Compound & Symmetry & Case & Functional & Remark & Electron affinity (EA) [eV] & lab value \\
\hline
AlAs (110) surface & - & 6.1-Å-thick slab & PBEsol & - & 5.06 & AlAs (zincblende, F-43m): electron affinity = 3.5 eV (298 K) \\
AlBN₂ (112̄0) surface & No. 160 & 8.5-Å-thick slab & r²SCAN & - & 2.17 & - \\
alpha-GeS & - & nanosheet, number of layers: 2 & LDA+SOC & - & 3.77 & GeS (Pnma): electron affinity = 4.11 eV (photoemission ionisation energy minus band gap) \\
SiGe & Pmma & (100) surface, 4.0 Å film, hydrogen-capped & PBE & - & 2.92 & - \\
LiBiO3 & R-3c & (11-20) surface, 8.2 Å film & r²SCAN & - & 7.19 & - \\
MgZnTe2 & P3m1 & (11-20) surface, 11.0 Å film & PBEsol & - & 3.46 & - \\
CdZn2Te3 & P3m1 & (11-20) surface, 6.7 Å film & PBE & - & 3.65 & - \\
MoTe₂ & - & neutral missing tellurium atom in a sheet, 36-atom supercell & LDA & doubtful & 4.24 & - \\
Pb₃SSe₂ (112̄0) surface & No. 164 & 4.3-Å-thick slab & PBEsol & - & 3.11 & - \\
Zr₄S₄TeSe₃ & - & nanosheet & PBE & - & 5.07 & - \\
Na₂SeO₄ (010) surface & No. 70 & 12.9-Å-thick slab & r²SCAN & - & 3.38 & - \\
Si₂GeSn (112̄0) surface & No. 156 & 8.1-Å-thick slab passivated with hydrogen & PBEsol & - & 3.42 & - \\
Ge₅Si (010) surface & No. 44 & 18.2-Å-thick slab passivated with hydrogen & PBE & - & 3.89 & - \\
6H-CdI₂ & No. 164 & nanosheet, number of layers: 3 & PBE+D3(BJ) & - & 4.05 & - \\
GaIn₄Sb₅ (112̄0) surface & No. 160 & 6.8-Å-thick slab & PBEsol & - & 4.51 & - \\
WMoTe4 & C2/m & sheet, 1 layer & HSE06@PBE & - & 3.26 & - \\
KO₃Cl phase II (112̄0) surface & - & 11.4-Å-thick slab & PBE & - & 1.11 & - \\
Al2NP & P3m1 & (11-20) surface, 5.2 Å film & LDA & - & 4.09 & - \\
Ca₃S₂Se (112̄0) surface & No. 187 & 8.0-Å-thick slab & HSE06@PBE & - & 2.08 & - \\
CoLiOSe (112̄0) surface & No. 160 & 9.4-Å-thick slab & PBEsol & - & 4.59 & - \\
antifluorite Li₂O (111) surface & - & 16.0-Å-thick slab & HSE06@PBE & - & 0.90 & - \\
KCl (110) surface & - & 8.8-Å-thick slab & rSCAN & - & 1.06 & KCl (Fm-3m): electron affinity = 0.4 eV \\
Ga₄SeS₃ & No. 8 & nanosheet, number of layers: 2 & r²SCAN+D3(BJ) & doubtful & 3.74 & - \\
Bi₂Sb₄Te₉ & - & nanosheet & PBE+D3(BJ) & - & 4.35 & - \\